Calculated properties

[vdW-DF3-opt1] barium strontium antimonide (BaSr2Sb2) (No. 164): lowest zone-center optical phonon frequency (negative if imaginary) = 72.16 cm-1
[optB88-vdW] Lu6AlGaN2 (Fm-3m): density of states within about 0.2 eV of the Fermi energy = 0.377 states/eV per atom
[GGA-PBEsol] scandium indium sulfide (Sc2InS) (No. 160) (remark: doubtful): average electron speed at the Fermi level = 3.585 10⁵ m/s
[DFT-LDA] Ta4GaSiN2 (No. 187): density of states within about 0.2 eV of the Fermi energy = 0.385 states/eV per atom
[HISS+SOC] Ti3AlC2N2 (P3m1): density of states within about 0.2 eV of the Fermi energy = 0.247 states/eV per atom
[PBEsol+D3] beta-HgS, -1% [001] uniaxial strain: V/N = 24.0 Å3/atom [experiment: unstrained HgS (F-43m): volume 25.05 Å³/atom (diffraction)]
[r2SCAN+D3(BJ)] magnesium aluminum selenide (Mg2Al2Se5) (No. 164): theoretical energy gap = 1.89 eV
[optB88-vdW] CsGaSe2 (C2/c): directionally averaged hole effective mass (harmonic mean) = 1.491 mₑ